Simulation summary

Ag2TlInI4 (I422)
functional: HSEsol
calculated band gap: 1.26 eV

LiZrNbCu (Pmm2), (010) surface, 6.5 Å film
functional: r2SCAN
calculated band gap: 0.00 eV

AgCu(11-20) surface (P3m1), slab thickness = 6.9 Å
functional: LDA
calculated band gap: 0.00 eV

ordered AgI0.5Br0.5(100) surface (P4/nmm), slab thickness = 4.3 Å
functional: HSE06@PBE
calculated band gap: 3.08 eV

In (Im-3m), (001) surface, 11.4 Å film
functional: r2SCAN
calculated band gap: 0.00 eV
expt.: bulk In (I4/mmm): band gap = 0 eV (a metal, no gap)

ordered Hf0.5Ti0.5N(010) surface (Pmmn), slab thickness = 8.8 Å
functional: PBE
calculated band gap: 0.00 eV

In4GaPAs4 (I-4m2), (100) surface, 4.2 Å film
functional: HSE06
calculated band gap: 1.95 eV

zinc-blende GaAs (F-43m)
functional: PBE
calculated band gap: 0.15 eV
expt.: band gap = 1.42 eV (zincblende, 300 K, spectroscopic ellipsometry)

BiSbTe3 (C2/m), atomically thin sheet, layer number N = 1
functional: PBE+D3(BJ)
calculated band gap: 0.86 eV

Sc2AlN3(001) surface (Cmcm), slab thickness = 8.7 Å
functional: HSE06
calculated band gap: 1.80 eV

HfBiZn(110) surface (P4/mmm), slab thickness = 6.8 Å
functional: r2SCAN
calculated band gap: 0.00 eV

monoclinic ZrO2 (P21/c), (001) surface, 5.3 Å film
functional: rSCAN
calculated band gap: 4.33 eV
expt.: bulk ZrO2 (P21/c): band gap = 5.5 eV